Formula	Space group	System	Theory	Remark	Result	expt.
Ca$_6$PBiCl$_6$	P4/mmm	-	HSE06@PBE	-	theoretical minimum direct band gap 2.729 eV	-
TiW4	Fmmm	-	DFT-PBEsol	-	V/N 16 Å³/atom	-
Bi$_2$Mg$_2$Ca	P$\bar{3}$m1	+3% uniaxial strain along [0001]	DFT-r2SCAN	-	direction-averaged hole mass m$_h$ (harmonic mean) 0.157 m_e; elastic strain energy 4.946 meV/atom; uniaxial stress (+ tensile, − compressive) 1.785 GPa	unstrained Bi2Mg2Ca (P-3m1): hole mass 0.46 m_e (single crystal, density-of-states mass from room-temperature Seebeck and Hall data)
Al$_3$As$_2$Sb	Imm2	-	PET-OMAD-S (machine-learned potential)	-	minimum optical phonon frequency ω$_{min}$ at the Γ point (imaginary modes negative) 73.93 cm⁻¹	-
MnS$_2$	-	2D sheet	DFT-r2SCAN	not the ground state; doubtful	electron affinity 5.4 eV	-
AlB$_4$N$_4$As	Cm	-	rev-vdW-DF2	-	ΔH$_f$ -0.6 eV atom⁻¹	-
W2PtGa5	P4/mmm	-	PW91	-	average DOS within approximately ±0.2 eV of the Fermi level 0.536 states/eV per atom	-
AlAgB$_4$C$_4$	P2/m	+0.5% uniaxial strain along [001]	DFT-PBE	-	longest C–X distance (X = first-shell neighbor) 1.639 Å; average lateral strain -0.115 %	-
ordered CaZr$_{0.5}$Ti$_{0.5}$O$_3$	P4mm	-	MACE-MPA-0 (machine-learned potential)	doubtful: it relaxed to a cell whose proportions differ from the given one's by over 8%	minimum optical phonon frequency ω$_{min}$ at the Γ point (imaginary modes negative) 90.83 cm⁻¹	-
Co$_6$NbTi	P$\bar{6}$m2	-	DFT-r2SCAN	doubtful	ΔH$_f$ -0.1 eV atom⁻¹	-
ordered Ga$_{0.5}$Al$_{0.25}$In$_{0.25}$As$_{0.75}$Sb$_{0.25}$	Pmm2	-	DFT-PBEsol	-	cell parameter a 4.142 Å; b-axis lattice constant 8.347 Å; c 5.878 Å; crystal density 5.129 g/cc; avg. NN distance r$_{NN}$ 2.508 Å; shortest Al–neighbor distance in the first coordination shell 2.470 Å	-
WNbS$_2$Se$_2$	P3m1	-	GFN1-xTB (tight binding)	-	B$_0$ 56 GPa	-